{"formula": "Hg2Zn2Se3Te", "sg": "Cm", "xc": "M06-SX", "theoretical band gap [eV]": 0.88}
{"formula": "MoN", "sg": "P63/mmc", "case": "at 3 GPa", "xc": "PBEsol", "phonon-limited resistivity at 300 K [μΩ cm]": 14.2}
{"formula": "tellurobismuthite (bismuth telluride)", "xc": "PET-OMat-S+D3(BJ) (machine-learned potential)", "remark": "without LO-TO splitting", "highest zone-center phonon frequency [cm-1]": 145, "lab value": "highest zone-centre phonon 133 cm⁻¹ (rhombohedral, 300 K, Raman)"}
{"formula": "V3CN2", "sg": "Ima2", "case": "in the unit cell of Ta3CN2", "xc": "LDA", "density of states within about 0.4 eV of the Fermi level [states/eV per atom]": 0.463}
{"formula": "In3AlO6", "sg": "R3", "xc": "PBEsol", "remark": "without LO-TO splitting", "highest zone-center phonon frequency [cm-1]": 627}
{"formula": "LiSrAs", "sg": "P4/nmm", "xc": "HISS+SOC", "lowest optical phonon at the zone centre (negative if imaginary) [cm⁻¹]": 92.79}
{"formula": "PbSi3Ge4", "sg": "R3m", "xc": "optB88-vdW", "remark": "doubtful: it includes the strain energy of another functional's geometry", "formation energy [eV/atom]": 0.18}
{"formula": "TaZr2", "sg": "P6/mmm", "xc": "SOGGA", "volume [Å³/atom]": 20.1}
{"formula": "MgLuPdAg", "sg": "F-43m", "xc": "HSE06", "remark": "doubtful: it includes the strain energy of another functional's geometry", "formation energy [eV/atom]": -0.60}
{"formula": "B7P2As3Sb2", "sg": "R3m", "case": "+2.4% biaxial strain in the (11-20) plane", "xc": "r2SCAN", "strain normal to the (11-20) plane [%]": -0.588}
{"formula": "CdZnS2", "sg": "Pmn2_1", "xc": "AM05", "theoretical band gap [eV]": 1.43}
{"formula": "VCr", "sg": "Pm-3m", "xc": "rSCAN", "density of states within about 0.2 eV of the Fermi level [states/eV per atom]": 0.966, "mean Fermi velocity [10⁵ m/s]": 4.610}
{"formula": "CoNiCuSn2", "sg": "P3m1", "xc": "HSE06", "lowest optical phonon at the zone centre (negative if imaginary) [cm⁻¹]": 114.7}
{"formula": "Si7C", "sg": "P-4m2", "xc": "Tersoff (force field)", "volume [Å³/atom]": 17.1}
{"formula": "RbH2SeI", "sg": "Pmma", "xc": "r²SCAN+D3(BJ)-ATM", "mean electron effective mass [m_e]": 0.38}
{"formula": "CsBrF2", "sg": "P6_3/mmc", "xc": "PBEsol", "formation energy [eV/atom]": -1.87}
{"formula": "Ir2PdZn3", "sg": "Cmmm", "xc": "MS0", "theoretical band gap [eV]": 0.00}
{"formula": "AgSbS3", "sg": "Cmcm", "xc": "mBEEF", "formation energy [eV/atom]": 0.01}
{"formula": "RuAgZn2", "sg": "P4/mmm", "xc": "MACE-MPA-0 (machine-learned potential)", "shear modulus (Hill average) [GPa]": 56.29, "Young's modulus (Hill average) [GPa]": 148.7, "elastic constant C11 [GPa]": 213.1, "elastic constant C12 [GPa]": 78.63, "elastic constant C13 [GPa]": 124.8, "elastic constant C33 [GPa]": 164.2}
{"formula": "La2OsPd", "sg": "Amm2", "xc": "PBEsol", "remark": "doubtful: it relaxed to a cell whose proportions differ from the given one's by over 8%", "phonon-limited resistivity at 300 K [μΩ cm]": 138.4}
{"formula": "MoCu", "sg": "Pmmn", "case": "in the unit cell of TaCu", "xc": "LDA", "density of states within about 0.2 eV of the Fermi level [states/eV per atom]": 0.838, "mean Fermi velocity [10⁵ m/s]": 3.284}
{"formula": "MgWRh2", "sg": "P4/mmm", "case": "(100) in-plane biaxial strain of +4.5%", "xc": "PET-OMAD-S (machine-learned potential)", "remark": "without LO-TO splitting", "highest zone-center phonon frequency [cm-1]": 227}
{"formula": "Ba3SSe2", "sg": "Immm", "xc": "PBEsol", "formation energy [eV/atom]": -2.07}
{"formula": "ScInW2O8", "sg": "P-3m1", "xc": "r2SCAN", "lattice constant a [Å]": 5.836, "lattice constant c [Å]": 7.318, "density [g/cm³]": 5.042, "mean distance to the nearest neighbour [Å]": 1.893, "shortest distance from O to its first shell of neighbours [Å]": 1.738, "longest distance from O to its first shell of neighbours [Å]": 1.791}